Net moment: theory against experiment

Ni2In-type MnPtGa
- measured: 1.05 μB (saturation moment per atom, Ni2In type, powder, magnetometry)
- measured: 1.1 μB (saturation moment per atom, single crystal, 2 K, SQUID-VSM magnetometry)
- measured: 0.8767 μB (saturation moment per atom, Ni2In type, powder, 4 K, VSM magnetometry)
- calculated, DFT (PBE): 0 μB/atom
- calculated, DFT-LDA: 1.144 μB/atom
- calculated, HSE06 hybrid DFT: 1.39 μB/atom

yttrium iron garnet (Y3Fe5O12)
- measured: 0.25 μB (saturation moment per atom, garnet, approximate value)
- measured: 0.251 μB (saturation moment per atom, garnet, 0 K)
- measured: 0.248 μB (saturation moment per atom, garnet, magnetisation versus temperature)
- measured: 0.2508 μB (saturation moment per atom, garnet, single crystal, 2 K, extraction magnetometry)
- calculated, DFT (PBEsol): 0.25 μB/atom
- calculated, HSE06 hybrid DFT: 0.25 μB/atom
- calculated, DFT (PBE): 0.25 μB/atom

D022 VPt3
- measured: 0.025 μB (saturation moment per atom, 4.2 K, high-field magnetization to 150 kOe)
- calculated, DFT (PBE): 0.141 μB/atom
- calculated, PBE0: 0.28 μB/atom
- calculated, DFT (PBEsol): 0.116 μB/atom

C15 ZrFe2 (Fd-3m)
- measured: 1.07 μB (saturation moment per atom, C15)
- calculated, DFT (PBEsol): 0.973 μB/atom
- calculated, r2SCAN meta-GGA: 1.187 μB/atom
- calculated, DFT (PBE): 0.996 μB/atom

Ba3CoNb2O9 (P-3m1)
- measured: 0.14 μB (saturation moment per atom, powder, in a saturating field, 0.64 K, high-field VSM)
- measured: 0.1 μB (saturation moment per atom, powder, in a saturating field, 0.5 K, SQUID magnetometry)
- calculated, HSE06 hybrid DFT: 0.2 μB/atom
- calculated, DFT (PBEsol): 0.2 μB/atom
- calculated, DFT-LDA: 0.2 μB/atom

Heusler Co2HfSn
- measured: 0.5025 μB (saturation moment per atom, polycrystal, SQUID magnetometry)
- calculated, DFT-LDA: 0.291 μB/atom
- calculated, DFT (PBEsol): 0.489 μB/atom
- calculated, HSE06 hybrid DFT: 0.518 μB/atom

UAsTe (I4/mmm)
- measured: 0.43 μB (saturation moment per atom, magnetization)
- calculated, HSE06 hybrid DFT: 0.736 μB/atom
- calculated, DFT (PBE): 0 μB/atom
- calculated, DFT-LDA: 0.564 μB/atom

γ′-Ni3Al
- measured: 0.0575 μB (saturation moment per atom, L12)
- measured: 0.0563 μB (saturation moment per atom, magnetization measurement)
- calculated, r2SCAN meta-GGA: 0.224 μB/atom
- calculated, DFT (PBE): 0.174 μB/atom
- calculated, DFT (PBEsol): 0.174 μB/atom

MnCr2O4 (Fd-3m)
- measured: 0.171 μB (saturation moment per atom, spinel, 4 K)
- calculated, DFT (PBE): 0.143 μB/atom
- calculated, DFT-LDA: 0.142 μB/atom
- calculated, r2SCAN meta-GGA: 0.286 μB/atom

strontium hexaferrite (SrFe12O19)
- measured: 0.631 μB (saturation moment per atom, M-type hexagonal ferrite, per formula unit, at 0 K)
- measured: 0.644 μB (saturation moment per atom, magnetoplumbite)
- calculated, DFT-LDA: 0.019 μB/atom
- calculated, PBE0: 0.625 μB/atom
- calculated, HSE06 hybrid DFT: 0.625 μB/atom

Co2MnO4 (Fd-3m)
- measured: 0.0057 μB (saturation moment per atom, spinel)
- measured: 0.014 μB (saturation moment per atom, spinel)
- calculated, r²SCAN+U: 0 μB/atom
- calculated, r2SCAN meta-GGA: 0 μB/atom

EuAu5 (P6/mmm)
- measured: 1.167 μB (saturation moment per atom, single crystal, 2 K, saturation magnetisation)
- measured: 1.17 μB/atom (at 2 K, by magnetisation measurements, on a single crystal)
- calculated, r2SCAN meta-GGA: 1.178 μB/atom
- calculated, DFT (PBEsol): 1.159 μB/atom
- calculated, DFT (PBE): 1.165 μB/atom